Q: What does DFT (r2SCAN) give for GaAlNP [Pmm2, #25]?
A: The lattice parameter along the a axis is 3.487 Å, the unit-cell parameter b is 3.536 Å, the c-axis length is 4.906 Å, the density is 3.889 g/cm^3 and the mean nearest-neighbour (NN) spacing is 2.066 Å.

Task: estimate the PET-OMAD-S (machine-learned potential) result for In$_{2}$Si$_{2}$O$_{7}$ [C2/m, #12].
Answer: K$_{0}$ 158 GPa

Q: What does WC give for SrGaGeH [P3m1, #156] ((0001) in-plane biaxial strain of +1%)?
A: The strain-induced change in total energy is 1.540 meV/atom and the average in-plane stress (tensile positive) is 1.523 GPa.

Task: estimate the DFT (LDA) result for zinc-blende SiGe (under an applied pressure of 2 GPa).
Answer: conduction-band effective mass 0.26 m₀

Q: What does DFT-PBE give for ZrGa$_{3}$ [I4/mmm, #139]?
A: The density of states within about 0.2 eV of the Fermi energy is 0.289 states/eV per atom and the mean Fermi velocity ⟨v$_{F}$⟩ is 7.204 10⁵ m/s.

Task: estimate the PET-OMAD-S (machine-learned potential) result for Na$_{3}$ScIn$_{2}$S$_{6}$ [C2/m, #12].
Answer: average volume per atom 20.5 A^3/atom

Experiment gives Nb3Al (Pm-3n) a formation enthalpy of -77 kJ/mol (powder, 298 K, Knudsen effusion vapour pressure).
Task: estimate the PET-OMat-S (machine-learned potential) result for Nb$_{3}$Al [Immm, #71].
Answer: formation energy per atom -0.12 eV/atom

Experimentally, ZnS (F-43m) has a volume of 19.09 Å³/atom (diffraction).
Q: What does DFT-PBE give for zinc-blende ZnS?
A: The average volume per atom is 20.2 A^3/atom.

Q: What does HSE06@PBE give for BaCO$_{3}$ [R3m, #160] (+3% strain applied along the [0001] axis)?
A: The calculated direct band gap is 6.530 eV.

When CdS (P63mc) is measured, the Poisson's ratio is 0.364 (isotropic average of measured elastic constants) and the longitudinal speed of sound is 4.47 km/s. When CdS (hexagonal, P63mc) is measured, the shear modulus is 15 GPa (293 K, polycrystal average from single-crystal data) and the Young's modulus is 42 GPa (293 K, polycrystal average from single-crystal data). When CdS (hexagonal, class 6mm, P63mc) is measured, the transverse speed of sound is 1800 m/s (piezoelectrically stiffened shear mode v4D).
Task: estimate the DFT-PBEsol result for CdS [Cmc2$_{1}$, #36].
Answer: Voigt–Reuss–Hill shear modulus 17.26 GPa, isotropic Young's modulus in the Voigt–Reuss–Hill (VRH) scheme 47.36 GPa, largest normal-mode wavenumber at the simulation cell's Brillouin-zone center 296.6 cm⁻¹, Poisson's ratio from the Hill-averaged bulk and shear moduli 0.372, polycrystalline longitudinal sound velocity 4.184 km/s and S-wave velocity of the polycrystalline material 1.890 km/s

As measured, BaSe (Fm-3m) has a volume of 35.94 Å³/atom (diffraction).
Q: What does DFT-PBE give for rock-salt BaSe [Fm$\bar{3}$m, #225]?
A: The average volume per atom is 37.1 A^3/atom.

Task: estimate the DFT-PBE result for Pb$_{3}$CdS$_{4}$ [R$\bar{3}$m, #166].
Answer: calculated direct band gap 0.619 eV

In the lab, ZnO (P63mc) shows an electron mass of 0.27 m_e (hexagonal, 300 K).
Q: What does GLLB-SC give for wurtzite ZnO [P6$_{3}$mc, #186]?
A: The conduction-band effective mass is 0.24 m₀.

Experimentally, unstrained TiC (Fm-3m) has a volume of 10.13 Å³/atom (diffraction).
Q: What does DFT-PBEsol give for rock-salt TiC [Fm-3m] (-0.5% uniaxial strain along [111])?
A: The average volume per atom is 9.9 A^3/atom.

Experiment gives ZrC (Fm-3m) a volume of 12.98 Å³/atom (298 K, diffraction).
Q: What does DFT-PBE give for rock-salt ZrC [Fm$\bar{3}$m, #225]?
A: The average volume per atom is 13.2 A^3/atom.

Q: What does DFT-PBEsol give for YAlN$_{2}$ [P3m1, #156] ((0001) in-plane biaxial strain of -2%)?
A: The conduction-band effective mass is 0.26 m₀.